Relaxed structures from a DFT study of 2H-MoSe2 (P63/mmc) with F on 1% of the Se sites (3.2×10²⁰ cm⁻³); bulk layered crystal, periodic array of neutral dopants, at the undoped r2SCAN+rVV10 lattice

They can include metastable forms, forms that only their symmetry keeps from distorting, and reference structures, such as a clean host or a free molecule. Many lattices were held, and may come from another functional.

A doped cell (1 F, 50 Mo and 99 Se atoms, net moment 1 μB), relaxed in r2SCAN+rVV10 on the undoped crystal's lattice:
150
Lattice="0 0 -13.0926 8.2634 -14.3126 0 -16.5267 0 0" pbc="T T T"
Se -6.61 -13.359 -11.478
Se -3.307 -13.357 -11.476
Se 0 -13.357 -11.478
Se 3.307 -13.357 -11.476
Se 6.61 -13.359 -11.478
Se -8.263 -10.496 -11.476
Se -4.958 -10.498 -11.473
Se -1.652 -10.496 -11.478
Se 1.652 -10.496 -11.478
Se 4.958 -10.498 -11.473
Se -9.916 -7.634 -11.474
Se -6.611 -7.634 -11.474
Se -3.305 -7.636 -11.475
Se 0 -7.635 -11.479
Se 3.305 -7.636 -11.475
Se -11.57 -4.773 -11.478
Se -8.263 -4.773 -11.476
Se -4.957 -4.773 -11.478
Se -1.652 -4.772 -11.477
Se 1.652 -4.772 -11.477
Se -13.223 -1.908 -11.476
Se -9.917 -1.908 -11.48
Se -6.609 -1.908 -11.48
Se -3.304 -1.908 -11.476
Se 0 -1.907 -11.478
Mo -8.263 -12.406 -9.82
Mo -4.961 -12.406 -9.814
Mo -1.653 -12.404 -9.818
Mo 1.653 -12.404 -9.818
Mo 4.961 -12.406 -9.814
Mo -9.915 -9.544 -9.813
Mo -6.612 -9.544 -9.813
Mo -3.305 -9.543 -9.815
Mo 0 -9.542 -9.818
Mo 3.305 -9.543 -9.815
Mo -11.569 -6.681 -9.815
Mo -8.263 -6.68 -9.814
Mo -4.958 -6.681 -9.815
Mo -1.652 -6.681 -9.817
Mo 1.652 -6.681 -9.817
Mo -13.222 -3.817 -9.817
Mo -9.917 -3.817 -9.818
Mo -6.61 -3.817 -9.818
Mo -3.305 -3.817 -9.817
Mo 0 -3.816 -9.818
Mo -14.875 -0.953 -9.817
Mo -11.569 -0.954 -9.817
Mo -8.263 -0.954 -9.82
Mo -4.958 -0.954 -9.817
Mo -1.651 -0.953 -9.817
Se -6.616 -13.357 -8.155
Se -3.306 -13.358 -8.157
Se 0 -13.358 -8.16
Se 3.306 -13.358 -8.157
Se 6.616 -13.357 -8.155
Se -8.263 -10.504 -8.153
Se -4.959 -10.498 -8.155
Se -1.652 -10.496 -8.157
Se 1.652 -10.496 -8.157
Se 4.959 -10.498 -8.155
Se -9.916 -7.636 -8.153
Se -6.611 -7.636 -8.153
Se -3.303 -7.636 -8.155
Se 0 -7.635 -8.157
Se 3.303 -7.636 -8.155
Se -11.569 -4.771 -8.157
Se -8.263 -4.77 -8.157
Se -4.957 -4.771 -8.157
Se -1.651 -4.771 -8.158
Se 1.651 -4.771 -8.158
Se -13.223 -1.908 -8.158
Se -9.916 -1.908 -8.158
Se -6.611 -1.908 -8.158
Se -3.303 -1.908 -8.158
Se 0 -1.908 -8.157
Se -11.577 -0.956 -4.953
Se -8.263 -0.956 -4.953
Se -4.95 -0.956 -4.953
Se -5.023 -12.402 -4.934
Se -1.665 -12.404 -4.948
Se 1.665 -12.404 -4.948
Se 5.023 -12.402 -4.934
Se -9.869 -9.587 -4.898
Se -6.657 -9.587 -4.898
Se -3.326 -9.549 -4.93
Se 0 -9.54 -4.942
Se 3.326 -9.549 -4.93
Se -11.561 -6.688 -4.935
Se -8.263 -6.694 -4.92
Se -4.966 -6.688 -4.935
Se -1.656 -6.679 -4.936
Se 1.656 -6.679 -4.936
Se -13.225 -3.816 -4.944
Se -9.916 -3.822 -4.945
Se -6.611 -3.822 -4.945
Se -3.301 -3.816 -4.944
Se 0 -3.801 -4.934
Se -14.892 -0.93 -4.936
Se -1.635 -0.93 -4.936
F -8.263 -12.689 -4.553
Mo -6.659 -13.358 -3.265
Mo -3.327 -13.361 -3.296
Mo 0 -13.361 -3.293
Mo 3.327 -13.361 -3.296
Mo 6.659 -13.358 -3.265
Mo -4.978 -10.51 -3.264
Mo -1.656 -10.498 -3.285
Mo 1.656 -10.498 -3.285
Mo 4.978 -10.51 -3.264
Mo -9.925 -7.636 -3.259
Mo -6.602 -7.636 -3.259
Mo -3.31 -7.633 -3.275
Mo 0 -7.633 -3.279
Mo 3.31 -7.633 -3.275
Mo -11.571 -4.767 -3.283
Mo -8.263 -4.768 -3.28
Mo -4.956 -4.767 -3.283
Mo -1.652 -4.766 -3.279
Mo 1.652 -4.766 -3.279
Mo -13.229 -1.903 -3.29
Mo -9.918 -1.907 -3.292
Mo -6.608 -1.907 -3.292
Mo -3.298 -1.903 -3.29
Mo 0 -1.889 -3.267
Mo -8.263 -10.422 -3.133
Se -8.263 -12.378 -1.577
Se -4.98 -12.432 -1.622
Se -1.662 -12.413 -1.634
Se 1.662 -12.413 -1.634
Se 4.98 -12.432 -1.622
Se -3.305 -9.549 -1.619
Se 0 -9.547 -1.624
Se 3.305 -9.549 -1.619
Se -11.576 -6.664 -1.613
Se -8.263 -6.67 -1.612
Se -4.95 -6.664 -1.613
Se -1.652 -6.677 -1.618
Se 1.652 -6.677 -1.618
Se -13.222 -3.808 -1.624
Se -9.917 -3.809 -1.626
Se -6.61 -3.809 -1.626
Se -3.305 -3.808 -1.624
Se 0 -3.811 -1.617
Se -11.572 -0.953 -1.633
Se -8.263 -0.953 -1.633
Se -4.955 -0.953 -1.633
Se -14.865 -0.936 -1.613
Se -1.662 -0.936 -1.613
Se -9.953 -9.505 -1.548
Se -6.574 -9.505 -1.548

A doped cell (1 F, 50 Mo and 99 Se atoms, net moment 1 μB), relaxed in r2SCAN+rVV10 on the undoped crystal's lattice:
150
Lattice="0 0 -13.0926 8.2634 -14.3126 0 -16.5267 0 0" pbc="T T T"
Se -6.61 -13.359 -11.476
Se -3.306 -13.358 -11.474
Se 0 -13.356 -11.477
Se 3.306 -13.358 -11.474
Se 6.61 -13.359 -11.476
Se -8.263 -10.495 -11.476
Se -4.959 -10.496 -11.475
Se -1.653 -10.495 -11.475
Se 1.653 -10.495 -11.475
Se 4.959 -10.496 -11.475
Se -9.916 -7.635 -11.474
Se -6.611 -7.635 -11.474
Se -3.305 -7.634 -11.475
Se 0 -7.633 -11.478
Se 3.305 -7.634 -11.475
Se -11.57 -4.772 -11.477
Se -8.263 -4.772 -11.478
Se -4.956 -4.772 -11.477
Se -1.652 -4.771 -11.475
Se 1.652 -4.771 -11.475
Se -13.223 -1.908 -11.474
Se -9.917 -1.908 -11.478
Se -6.61 -1.908 -11.478
Se -3.304 -1.908 -11.474
Se 0 -1.908 -11.475
Mo -8.263 -12.404 -9.819
Mo -4.961 -12.404 -9.814
Mo -1.653 -12.403 -9.815
Mo 1.653 -12.403 -9.815
Mo 4.961 -12.404 -9.814
Mo -9.915 -9.544 -9.814
Mo -6.612 -9.544 -9.814
Mo -3.306 -9.542 -9.815
Mo 0 -9.54 -9.816
Mo 3.306 -9.542 -9.815
Mo -11.569 -6.68 -9.815
Mo -8.263 -6.68 -9.815
Mo -4.957 -6.68 -9.815
Mo -1.652 -6.68 -9.816
Mo 1.652 -6.68 -9.816
Mo -13.222 -3.817 -9.815
Mo -9.916 -3.817 -9.817
Mo -6.61 -3.817 -9.817
Mo -3.304 -3.817 -9.815
Mo 0 -3.816 -9.815
Mo -14.875 -0.952 -9.814
Mo -11.569 -0.954 -9.815
Mo -8.263 -0.954 -9.817
Mo -4.958 -0.954 -9.815
Mo -1.651 -0.952 -9.814
Se -6.617 -13.355 -8.153
Se -3.308 -13.357 -8.155
Se 0 -13.358 -8.156
Se 3.308 -13.357 -8.155
Se 6.617 -13.355 -8.153
Se -8.263 -10.503 -8.153
Se -4.96 -10.497 -8.154
Se -1.653 -10.494 -8.155
Se 1.653 -10.494 -8.155
Se 4.96 -10.497 -8.154
Se -9.916 -7.636 -8.155
Se -6.611 -7.636 -8.155
Se -3.304 -7.634 -8.155
Se 0 -7.633 -8.155
Se 3.304 -7.634 -8.155
Se -11.569 -4.771 -8.156
Se -8.263 -4.771 -8.157
Se -4.957 -4.771 -8.156
Se -1.651 -4.772 -8.155
Se 1.651 -4.772 -8.155
Se -13.224 -1.907 -8.155
Se -9.916 -1.908 -8.157
Se -6.611 -1.908 -8.157
Se -3.303 -1.907 -8.155
Se 0 -1.906 -8.154
Se -8.263 -6.688 -4.951
Se -9.919 -3.818 -4.954
Se -6.608 -3.818 -4.954
Se -8.263 -0.951 -4.954
Se -11.577 -0.95 -4.951
Se -4.95 -0.95 -4.951
Se -5.026 -12.407 -4.922
Se -1.665 -12.403 -4.944
Se 1.665 -12.403 -4.944
Se 5.026 -12.407 -4.922
Se -9.88 -9.599 -4.922
Se -6.647 -9.599 -4.922
Se -3.329 -9.555 -4.929
Se 3.329 -9.555 -4.929
Se 0 -9.544 -4.935
Se -11.564 -6.691 -4.944
Se -4.963 -6.691 -4.944
Se -1.654 -6.678 -4.935
Se 1.654 -6.678 -4.935
Se -13.229 -3.807 -4.944
Se -3.298 -3.807 -4.944
Se 0 -3.79 -4.929
Se -14.905 -0.894 -4.922
Se -1.621 -0.894 -4.922
F -8.263 -12.404 -4.54
Mo -3.315 -13.363 -3.284
Mo 0 -13.358 -3.29
Mo 3.315 -13.363 -3.284
Mo -4.985 -10.511 -3.26
Mo -1.66 -10.5 -3.279
Mo 1.66 -10.5 -3.279
Mo 4.985 -10.511 -3.26
Mo -9.907 -7.64 -3.284
Mo -6.62 -7.64 -3.284
Mo -3.313 -7.638 -3.279
Mo 0 -7.633 -3.276
Mo 3.313 -7.638 -3.279
Mo -11.569 -4.771 -3.29
Mo -8.263 -4.772 -3.296
Mo -4.958 -4.771 -3.29
Mo -1.653 -4.762 -3.279
Mo 1.653 -4.762 -3.279
Mo -13.222 -1.897 -3.284
Mo -9.917 -1.908 -3.296
Mo -6.609 -1.908 -3.296
Mo -3.305 -1.897 -3.284
Mo 0 -1.877 -3.26
Mo -6.659 -13.33 -3.223
Mo 6.659 -13.33 -3.223
Mo -8.263 -10.552 -3.223
Se -4.966 -12.428 -1.602
Se -1.655 -12.412 -1.625
Se 1.655 -12.412 -1.625
Se 4.966 -12.428 -1.602
Se -9.891 -9.537 -1.602
Se -6.635 -9.537 -1.602
Se -3.313 -9.546 -1.615
Se 0 -9.546 -1.62
Se 3.313 -9.546 -1.615
Se -11.561 -6.678 -1.625
Se -8.263 -6.674 -1.629
Se -4.966 -6.678 -1.625
Se -1.657 -6.677 -1.62
Se 1.657 -6.677 -1.62
Se -13.216 -3.811 -1.625
Se -9.914 -3.815 -1.634
Se -6.613 -3.815 -1.634
Se -3.311 -3.811 -1.625
Se 0 -3.807 -1.615
Se -11.564 -0.957 -1.629
Se -8.263 -0.957 -1.634
Se -4.962 -0.957 -1.629
Se -14.858 -0.935 -1.602
Se -1.669 -0.935 -1.602
Se -8.263 -12.404 -1.527
